Computed values

Cs2Ni2Cl3I3 [Cm], spins ferromagnetic; PBE; mean atomic volume 35.0 Å3/atom
tetragonal ScGaAlN3 [I4mm], -3% biaxial strain in the (001) plane; PBEsol; lowest zone-center optical phonon frequency (negative if imaginary) 164.3 1/cm
orthorhombic Sr3P4 [Fdd2], +4.5% uniaxial strain along [001]; PET-OMAD-S (machine-learned potential); mean atomic volume 25.7 Å3/atom; vs measured: unstrained Sr3P4 (Fdd2): volume 25.90 Å³/atom (diffraction)
monoclinic TaNbP2 [Pc], -3% biaxial strain in the (001) plane; PBEsol; E_strain 38.00 meV/atom; mean in-plane normal stress in the tension-positive convention -13.16 GPa
Cd2SnMgO4 [P4mm]; LDA+U; mean atomic volume 13.7 Å3/atom
Si; HSE06@PBE; computed direct band gap 3.279 eV; vs measured: smallest direct gap 3.4 eV (298 K, at Γ)
trigonal Zr10AlGaSn6 [P-31m]; PET-MAD-S 1.6 (machine-learned potential); formation energy per atom -0.71 eV/atom
h-ScN [P63/mmc]; PBEsol; computed direct band gap 1.057 eV; vs measured: ScN (rock-salt, Fm-3m): smallest direct gap 2.1 eV
AuAl5S8 [F-43m]; AM05; Poisson's ratio from the Hill-averaged bulk and shear moduli 0.328; aggregate compressional wave velocity VP 6.066 km/s; polycrystalline shear wave velocity 3.069 km/s; θD from elastic constants 387.3 K
hexagonal CsTaS3 [P63mc], -1% biaxial strain in the (0001) plane; r²SCAN; lattice strain perpendicular to the (0001) planes 0.121 %
monoclinic CrPtTe4 [P2/m], at 4 GPa; r²SCAN; density of electronic states g(E) within roughly 0.2 eV on either side of the Fermi level 0.312 states/eV per atom; degree of spin polarisation around EF 3.65 %; largest atomic spin magnetic moment 3.022 μ_B
MoCo2 [Fd-3m]; EAM (force field); mean atomic volume 13.0 Å3/atom